Task: estimate the rev-vdW-DF2 result for Pt$_3$S$_2$Se$_2$Te$_2$ in #156 (+3% uniaxial strain along [11-20]).
Answer: volume 21 Å³ per atom

Task: estimate the HISS+SOC result for Pt2Ga5 in R-3m.
Answer: volume 18 Å³ per atom

Q: What does HSE06 give for LiCuZnHfS$_4$ in #16 (-2% uniaxial strain along [010])?
A: The volume is 21 Å³ per atom.

Q: What does LDA give for ScGe2 in Cmcm?
A: The volume is 17 Å³ per atom.

Q: What does r2SCAN give for CuS in #160?
A: The volume is 17 Å³ per atom.
Experimentally, CuS (P63/mmc) has a volume of 16.97 Å³/atom (diffraction).

Task: estimate the r²SCAN+SOC result for Mg$_4$La$_2$PtAg in #38.
Answer: volume 24 Å³ per atom

Task: estimate the PBEsol result for Ba$_2$Pb$_4$HfO$_8$ in #139 (at 3 GPa).
Answer: volume 18 Å³ per atom

Task: estimate the PET-OMat-S (machine-learned potential) result for TaCo$_2$Ga in #123.
Answer: volume 13 Å³ per atom
Experiment gives TaCo2Ga (Fm-3m) a volume of 12.99 Å³/atom (diffraction).

Q: What does vdW-DF-C09 give for Mg$_4$LaAl$_3$ in #123?
A: The volume is 24 Å³ per atom.

Task: estimate the PBEsol result for cubic double perovskite Pb$_2$InNbO$_6$.
Answer: volume 14 Å³ per atom

Task: estimate the LDA result for CBrAs in R3m.
Answer: volume 25 Å³ per atom

Task: estimate the PBEsol result for V$_5$Cu in #123.
Answer: volume 13 Å³ per atom